Calculated properties

RbLa₃Au₂O₆ [R-3m]
functional: hybrid DFT (HSE06)
computed band gap: 3.95 eV

ordered Ge₀.₃Si₀.₇O₂ [I-4]
functional: DFT (r2SCAN)
computed band gap: 5.82 eV

LiZrSn [P6₃/mmc], non-spin-polarized
functional: DFT (r2SCAN)
computed band gap: 0.00 eV

ordered Ba₀.₅Sr₀.₅O [P6₃/mmc]
functional: hybrid DFT (HSE06)
computed band gap: 4.26 eV

LiSrVO₄ [P2₁]
functional: hybrid DFT (HSE06)
computed band gap: 5.21 eV

NaMoO₂ [C2/m]
functional: DFT (r2SCAN)
computed band gap: 1.16 eV

TaSbO₃ [I-4]
functional: hybrid DFT (HSE06)
computed band gap: 1.57 eV

tetrahedral LiFeO₂
functional: hybrid DFT (HSE06)
computed band gap: 4.66 eV

BiSbTeSe₂ [R3m]
functional: hybrid DFT (HSE06)
computed band gap: 1.04 eV
expt.: BiSbTeSe2 (alloy, R-3m): band gap 0.26 eV (5 K, onset of infrared transmittance)

cubic BaZrO₃ [Pm-3m]
functional: DD-r2SCANH with spin-orbit coupling
computed band gap: 5.57 eV
expt.: band gap 5.0 eV (perovskite, powder, optical spectroscopy)

LaCoNS [P6₃mc]
functional: r2SCAN+rVV10
computed band gap: 0.80 eV

CsHoCdTe3 [Cmcm]
functional: hybrid DFT (HSE06)
remark: 4f levels left out
computed band gap: 2.27 eV